DFT results

cubic perovskite KBiO3 (Pm-3m) / PBE+D3(BJ) / Voigt-Reuss-Hill Poisson ratio ν_VRH 0.186 / longitudinal wave velocity of the polycrystalline aggregate 5.266 km s⁻¹ / speed of sound (shear waves, polycrystal) 3.269 km s⁻¹ / θ_D from elastic constants 427.5 K
α-ZrNBr, two-dimensional (2D) nanosheet, N = 2 layers / HSE06@PBE / theoretical direct gap E_g,dir 3.125 eV
AlN (Fm-3m) / PBE / incompressibility 251 GPa; vs experiment: bulk modulus 295 GPa (powder, diamond anvil cell equation of state)
Tl3VSe4 (I-43m), substitutional I impurity at the Se site, 1-in-16 replacement / PBEsol / theoretical max. energy gap near E_F 1.291 eV / theoretical occupied-unoccupied gap 0.000 eV
CoPdGe2 (Pmn21) / PET-OMat-S (machine-learned potential) / incompressibility 138 GPa
GeSi3 (P2/m), (001) surface, 13.4 Å film, hydrogen-capped / PBEsol / centre-to-centre vertical distance between the film's highest and lowest atoms other than hydrogen 11.10 Å / minimum pair distance r_min (H atoms omitted) 2.335 Å
(100) Ag2NiSn surface (P4/nmm), 4.2 Å thick film / PBE / E_vac − E_F 4.29 eV
ZrNbMo4S12 (Cm) / PBE+D3(BJ) / density of states N(E) averaged over approximately E_F ± 0.4 eV 0.422 states/eV per atom / mixing energy relative to NbMo2S6 and ZrMo2S6 in the Cm structure 2.543 meV per atom
SiSn (I-4m2) / PBEsol / a 4.210 Å / unit-cell edge length c 18.05 Å
SiGe3O8 (P3m1) / PBEsol / mass density 2.608 g cm⁻³ / average nearest-neighbour interatomic distance 1.671 Å / a 5.517 Å / unit-cell edge length c 9.033 Å / average bond length from Si to its 4 closest atoms 1.620 Å / average bond length from Ge to its 4 closest atoms 1.715 Å
InAl2Sb3 (Imm2), (100) surface, 8.9 Å film / r2SCAN / average nearest-neighbour interatomic distance 2.691 Å / separation of the film's two opposite outermost atomic planes 7.364 Å / shortest interatomic contact 2.652 Å
Rh2SbSe8 (P-1) / PBE / density of states N(E) averaged over approximately E_F ± 0.4 eV 0.394 states/eV per atom / G_VRH 28.14 GPa / Hill-averaged Young's modulus 72.13 GPa / highest Γ-point phonon frequency of the simulation cell 227.5 1/cm / Voigt-Reuss-Hill Poisson ratio ν_VRH 0.282 / longitudinal wave velocity of the polycrystalline aggregate 3.814 km s⁻¹
ZrTa2C3 (Pmmm), neutral C vacancy (site 4 of 4), relative to the pure elements, supercell of 24 atoms / r2SCAN (remark: doubtful: it includes the strain energy of another functional's geometry) / energy of formation 0.55 eV
GeSiO4 (Cmmm), In substituting for Ge, 1 in 4 / SCAN (remark: doubtful: it includes the strain energy of another functional's geometry) / energy of substitution 3.38 eV
TaNbCN (P3), neutral Nb vacancy (6-fold site), relative to the pure elements, supercell of 36 atoms / SevenNet-l3i5 (machine-learned potential) / energy of formation 4.87 eV
GeS2 (Ibam), neutral H interstitial, under -2.4% of biaxial strain in the (001) plane, 36-atom cell, Ge-rich / SevenNet-0+D3(BJ) (machine-learned potential) / energy of formation 0.03 eV